First-principles data

We ran PET-MAD-S 1.6 (machine-learned potential) on Mo3AlC2 MAX phase and found that its Voigt–Reuss–Hill shear modulus is 91.13 GPa, its E_VRH is 238.4 GPa, its elastic stiffness coefficient c11 is 291.8 GPa, its elastic stiffness coefficient c12 is 126.2 GPa, its elastic stiffness coefficient c13 is 177.0 GPa and its elastic stiffness coefficient c33 is 350.1 GPa.
We ran GGA-PBEsol on Na3LiCu4O4 in Imm2, orthorhombic and found that its orientationally averaged effective hole mass (harmonic average) is 3.033 mₑ and its highest phonon frequency at q = 0 for the cell used in the calculation is 619.1 cm-1.
When CrB-type CaSi is calculated with GGA-PBE (remark: doubtful), the mean Fermi speed is 3.521 10⁵ m/s.
When CaFeCoP2(100) surface in I-4m2, tetragonal (slab thickness = 3.8 Å) is calculated with GGA-PBE (remark: doubtful), the density of states within about 0.2 eV of the Fermi energy is 0.954 states/eV per atom.
When AuCuSn2 in Pnnm, orthorhombic is calculated with GGA-PBEsol, the V/N is 20.5 Å^3/atom.
We ran GGA-PBEsol on Ti2HfCN2 in Cm, monoclinic ((11-20) biaxial strain, ε∥ = -1.5%) and found that its cell parameter a is 5.258 Å, its cell parameter along the b axis is 3.110 Å and its length of lattice vector c is 7.373 Å.
We ran GGA-PBEsol on GeSc2S4 in I-4m2, tetragonal and found that its V/N is 19.9 Å^3/atom.
When the neutral Ge vacancy (site 4 of 5) in SiGe5N8 in Pm, monoclinic (calculated in a cell of 42 atoms) is calculated with GGA-PBE, the average nearest-neighbor outward relaxation at the defect site is 0.007 Å and the maximum host-atom displacement is 0.279 Å.
We ran GGA-PBEsol on TaSiC2 in P6_3mc, hexagonal and found that its density of states within about 0.2 eV of the Fermi energy is 0.356 states/eV per atom.
We ran SevenNet-l3i5 (machine-learned potential) on Au5CuSn6 in P-3m1 and found that its V/N is 23.1 Å^3/atom.
We ran MACE-MPA-0 (machine-learned potential) on TaNbP2(010) surface in Pmm2, orthorhombic (slab thickness = 11.6 Å) and found that its specific surface energy is 2.37 J m-2.
Experimentally, Bi2Se3 (tetradymite-type, 2 quintuple layers, R-3m) has an optical gap of 0.8 eV (few layers, film, 2 layers, optical absorption). When a sheet of rhombohedral Bi2Se3 in R-3m (2 layers) is calculated with LDA (VWN), the theoretical band-gap energy is 0.40 eV.
When Hf2Sn6PS15 in C2/m, monoclinic (middle pair) is calculated with r²SCAN, the theoretical largest energy gap near the Fermi level is 0.522 eV and the theoretical ε(lowest unoccupied) − ε(highest occupied) is 0.522 eV.
We ran GGA-PBEsol on the neutral Nb vacancy in a sheet of NbSe2 (calculated in a cell of 36 atoms) and found that its work function φ is 5.06 eV.
Experimentally, Fe3Pt (Pm-3m) has a saturation moment per atom of 2.15 μB. When L12-ordered Fe3Pt is calculated with GGA-PBE, the total magnetic moment per atom is 2.14 μ_B/atom.
When an As atom occupying a Si lattice site (10-fold site) in CoNiSi4 in R-3m, rhombohedral (on 1 of 16 sublattice sites) is calculated with SevenNet-l3i5 (machine-learned potential), the ΔE_sub is 0.48 eV.
When the (110) surface of TiPtSi in F-43m (8.3 Å film) is calculated with PET-MAD-S 1.6 (machine-learned potential), the specific surface energy is 2.23 J m-2.
When NaCl-type CsF(110) surface (slab thickness = 6.3 Å) is calculated with GGA-PBEsol, the electron affinity χ is 0.94 eV.
As measured, ZrO2 (tetragonal, P42/nmc) has a mean surface energy of 0.9 J/m² (powder, nanostructure, surface enthalpy, nanocrystalline, area from XRD crystallite size, oxide melt solution calorimetry). We ran PET-OMat-S (machine-learned potential) on tetragonal ZrO2(100) surface (slab thickness = 8.9 Å) and found that its specific surface energy is 1.35 J m-2.
When the (110) surface of HfZr2N3 in I4/mmm (6.9 Å film) is calculated with GGA-PBE, the density of states within about 0.2 eV of the Fermi energy is 0.353 states/eV per atom.
We ran LDA on BiSbS3 in Cm and found that its orientationally averaged effective hole mass (harmonic average) is 0.738 mₑ.
When As substituting for Te (site 2 of 2) in Te in C2 (under +1.5% of biaxial strain in the (11-20) plane, 1 in 24) is calculated with LDA, the ΔE_sub is 0.54 eV.
We ran LDA on FeSi-type CrSi(001) surface (slab thickness = 6.8 Å) (remark: doubtful) and found that its density of states within about 0.2 eV of the Fermi energy is 0.869 states/eV per atom.
We ran rSCAN on TiHfCN in P4/mmm (under +0.5% of biaxial strain in the (001) plane (on the ordered crystal's own axes)) and found that its density of states within about 0.4 eV of the Fermi energy is 0.279 states/eV per atom.
When a sheet of In3Se2S in Cm (1 layer) is calculated with PBE+D3(BJ) (remark: doubtful), the orientationally averaged effective hole mass (harmonic average) is 3.522 mₑ.
When the (10-10) surface of anti-CdI2-type Ti2O in P-3m1 (10.3 Å film) is calculated with LDA, the density of states within about 0.2 eV of the Fermi energy is 1.146 states/eV per atom.
As measured, bulk PbS (Fm-3m) has a band gap of 0.41 eV (powder, diffuse reflectance). When PbS(10-10) surface in P6_3mc, hexagonal (slab thickness = 10.7 Å) is calculated with HSE, the theoretical band-gap energy is 1.36 eV.
Experimentally, NaCl (Fm-3m) has an ionisation energy of 8.54 eV (photoelectric threshold). We ran r2SCAN+D3(BJ) on the (110) surface plane of halite (NaCl) (slab thickness = 7.9 Å) and found that its E_vac − E_VBM is 6.63 eV.
We ran LDA on a two-dimensional (2D) nanosheet of β-HfNI (2L) and found that its E_vac − E_VBM is 5.18 eV.
When a Cl atom occupying an O lattice site (next to 1 Ir and 2 Pt) in IrPtO4 in P-42_1m, tetragonal (on 1 of 16 sublattice sites) is calculated with GGA-PBE, the ΔE_sub is 2.60 eV.
When Ga6PAs5(010) surface in Cm, monoclinic (slab thickness = 18.2 Å) is calculated with HSE06@PBE, the theoretical band-gap energy is 1.46 eV.
As measured, MgO (Fm-3m) has an ionisation energy of 6.7 eV (MIES). When B1 MgO(110) surface (slab thickness = 14.9 Å) is calculated with r2SCAN+D4, the E_vac − E_VBM is 4.83 eV.